First-principles data

[r2SCAN+rVV10] orthorhombic I4Pd2Rb (#47): largest site-resolved magnetic moment = 0.25 μ_B, magnetization = 0.00 T, modulus of the electron spin polarization P(E_F) = 0.0 %, magnetic energy difference ΔE = E_other − E_FM (lowest-energy other order) = -6 meV per magnetic atom
[r2SCAN+U] rhombohedral Ca2F12Ni3 (#148) (remark: the magnetic order is undecided): largest site-resolved magnetic moment = 1.75 μ_B, magnetization = 0.22 T, magnetic energy difference ΔE = E_other − E_FM (lowest-energy other order) = 0.0 meV per magnetic atom
[r2SCAN+U] cubic Br6ClCrCu4 (#216): largest site-resolved magnetic moment = 3.44 μ_B, magnetization = 0.11 T, modulus of the electron spin polarization P(E_F) = 95 %, magnetic energy difference ΔE = E_other − E_FM (lowest-energy other order) = 15 meV per magnetic atom
[DFT-r2SCAN] tetragonal BrCa2FeO3 (#129): largest site-resolved magnetic moment = 3.60 μ_B, magnetization = 0.00 T, magnetic energy difference ΔE = E_other − E_FM (lowest-energy other order) = -276 meV per magnetic atom
[DFT-r2SCAN] tetragonal FeMnO5Sr2 (#123) (remark: the magnetic order is undecided): largest site-resolved magnetic moment = 3.59 μ_B, magnetization = 0.00 T, modulus of the electron spin polarization P(E_F) = 0.0 %, magnetic energy difference ΔE = E_other − E_FM (lowest-energy other order) = -2.9 meV per magnetic atom
[r2SCAN+U] monoclinic LiO5V2 (#12) (remark: the magnetic order is undecided): largest site-resolved magnetic moment = 0.63 μ_B, magnetization = 0.13 T, magnetic energy difference ΔE = E_other − E_FM (lowest-energy other order) = 0.0 meV per magnetic atom
[DFT-r2SCAN] orthorhombic EuGaPd (#62): largest site-resolved magnetic moment = 6.75 μ_B, magnetization = 0.00 T, modulus of the electron spin polarization P(E_F) = 0.0 %, magnetic energy difference ΔE = E_other − E_FM (lowest-energy other order) = -2 meV per magnetic atom
[r2SCAN+U] orthorhombic iron vanadate (FeVO4) (#62): largest site-resolved magnetic moment = 3.98 μ_B, magnetization = 0.00 T, magnetic energy difference ΔE = E_other − E_FM (lowest-energy other order) = -30.8 meV per magnetic atom; vs experiment: FeVO4 (P-1): ordered moment 4.51 μB (for Fe, the largest of three sites, along the ellipse's major axis, at 2 K, by neutron diffraction)
[r2SCAN+U] perovskite GdO3V: largest site-resolved magnetic moment = 6.84 μ_B, magnetization = 1.01 T
[r2SCAN+rVV10] CuFeCl6 (P2/c): largest site-resolved magnetic moment = 3.96 μ_B, magnetization = 0.46 T
[DFT-r2SCAN] Zr2Pt3Zn (R-3m): largest site-resolved magnetic moment = 0.37 μ_B, magnetization = 0.12 T, modulus of the electron spin polarization P(E_F) = 16 %, magnetic energy difference ΔE = E_other − E_FM (lowest-energy other order) = 6 meV per magnetic atom
[DFT-r2SCAN] monoclinic tricobalt tetrasulfide (Co3S4) (#12): largest site-resolved magnetic moment = 2.12 μ_B, magnetization = 0.00 T, magnetic energy difference ΔE = E_other − E_FM (lowest-energy other order) = -97 meV per magnetic atom
[DFT-r2SCAN] U3Fe2C5 (I4/mmm): largest site-resolved magnetic moment = 2.58 μ_B, magnetization = 0.12 T, modulus of the electron spin polarization P(E_F) = 47 %
[DFT-r2SCAN] tetragonal BaFe2Se4 (#97): largest site-resolved magnetic moment = 3.37 μ_B, magnetization = 0.00 T, magnetic energy difference ΔE = E_other − E_FM (lowest-energy other order) = -535 meV per magnetic atom; vs experiment: BaFe2Se4 (I4/m): ordered moment 2.09 μB (for Fe, at 2 K, by neutron diffraction, on a powder)
[r2SCAN+rVV10] monoclinic Ca2I6Lu (#10): largest site-resolved magnetic moment = 0.38 μ_B, magnetization = 0.00 T, magnetic energy difference ΔE = E_other − E_FM (lowest-energy other order) = -14.7 meV per magnetic atom
[DFT-r2SCAN] KGdBe2Ge2 (P-3m1): largest site-resolved magnetic moment = 7.08 μ_B, magnetization = 0.64 T, modulus of the electron spin polarization P(E_F) = 56 %, magnetic energy difference ΔE = E_other − E_FM (lowest-energy other order) = 0.0 meV per magnetic atom